Calculated properties

According to BLYP, a neutral vacant gallium site in Ga2S2Te (I41md) (30-atom supercell) (remark: doubtful: the moment doesn't fit the electron count, so bands are partly filled on this k-mesh) has a computed largest spacing between adjacent energy levels near the Fermi level of 1.386 eV and a computed energy gap between occupied and unoccupied states of 0.000 eV.
At the DFT (PBEsol) level, a 2D form of ScGe2SbSe5 shows a computed largest spacing between adjacent energy levels near the Fermi level of 0.699 eV and a computed energy gap between occupied and unoccupied states of 0.699 eV.
According to HSE06 hybrid DFT, neutral interstitial oxygen in Cr3LiO8 (Pnnm) (48-atom supercell) (remark: not the ground state) has a computed largest spacing between adjacent energy levels near the Fermi level of 2.734 eV, a computed energy gap between occupied and unoccupied states of 2.734 eV, a total spin moment per cell of 12 μB and a highest spin magnetic moment among all atomic sites of 2.397 μB.
At the HSE06@PBE level, a neutral O vacancy (site 2 of 4) in HfSnGe2O8 (Cmm2) (24-atom cell) shows a computed largest spacing between adjacent energy levels near the Fermi level of 2.067 eV and a computed energy gap between occupied and unoccupied states of 2.067 eV.
At the HSE06@PBE level, Hf3ZrO8 (I-42m) shows a computed largest spacing between adjacent energy levels near the Fermi level of 6.404 eV and a computed energy gap between occupied and unoccupied states of 6.404 eV.
At the HSE06@PBE level, Ge4SSeTe2 (Pm) (under -1.5% of biaxial strain in the (010) plane (on the ordered crystal's own axes)) shows a computed largest spacing between adjacent energy levels near the Fermi level of 0.338 eV and a computed energy gap between occupied and unoccupied states of 0.338 eV.
At the HSE06 hybrid DFT level, GaLiNa2As2 (Cmce) shows a computed largest spacing between adjacent energy levels near the Fermi level of 1.371 eV and a computed energy gap between occupied and unoccupied states of 1.371 eV.
At the HSE06 hybrid DFT level, ordered Sc0.5Al0.5N (R-3m) (+2% biaxial epitaxial strain on (0001), i.e. {111} referred to the cubic parent cell) shows a computed largest spacing between adjacent energy levels near the Fermi level of 1.538 eV and a computed energy gap between occupied and unoccupied states of 1.538 eV.
At the DFT (PBE) level, AlGa2PAs2 (I-4m2) (with +2% equibiaxial strain parallel to (001) in the ordered crystal's frame) shows a computed largest spacing between adjacent energy levels near the Fermi level of 0.802 eV and a computed energy gap between occupied and unoccupied states of 0.802 eV.
At the DFT (PBEsol) level, KLaTi2O6 (P4/mmm) shows a computed largest spacing between adjacent energy levels near the Fermi level of 1.905 eV and a computed energy gap between occupied and unoccupied states of 1.905 eV.
According to DFT (PBEsol), a neutral S interstitial in NaLi3S2 (Fd-3m) (24-atom cell) has a computed largest spacing between adjacent energy levels near the Fermi level of 1.774 eV and a computed energy gap between occupied and unoccupied states of 0.000 eV.
According to r2SCAN meta-GGA, neutral antisite indium on the aluminum sublattice (site 2 of 2) in Al2GaInO6 (R3) (40-atom supercell) has a computed largest spacing between adjacent energy levels near the Fermi level of 3.806 eV and a computed energy gap between occupied and unoccupied states of 3.806 eV.
At the PBE+D3(BJ) level, ZnCd2STe2 (P3m1) shows a computed largest spacing between adjacent energy levels near the Fermi level of 0.292 eV and a computed energy gap between occupied and unoccupied states of 0.292 eV.
At the DFT-LDA level, CuAu-ordered GaAlAs2 (P-4m2) shows a computed largest spacing between adjacent energy levels near the Fermi level of 1.024 eV and a computed energy gap between occupied and unoccupied states of 1.024 eV.
At the HSE06 hybrid DFT level, an iron-on-cobalt substitution in CoBa2O4 (Pnma) (sublattice concentration 1/4) (remark: not the ground state) shows a computed largest spacing between adjacent energy levels near the Fermi level of 2.205 eV, a computed energy gap between occupied and unoccupied states of 2.205 eV, a total spin moment per cell of 19 μB and a highest spin magnetic moment among all atomic sites of 3.037 μB.
At the AM05 level, Pb substituting for Ag in AgCrSe2 (R3m) (under +1% of biaxial strain in the (0001) plane, 1 in 7) (remark: doubtful) shows a computed largest spacing between adjacent energy levels near the Fermi level of 0.469 eV. When undoped AgCrSe2 (ordered layered phase, R3m) is measured, the band gap is 0.5 eV (single crystal, optical conductivity from reflectivity).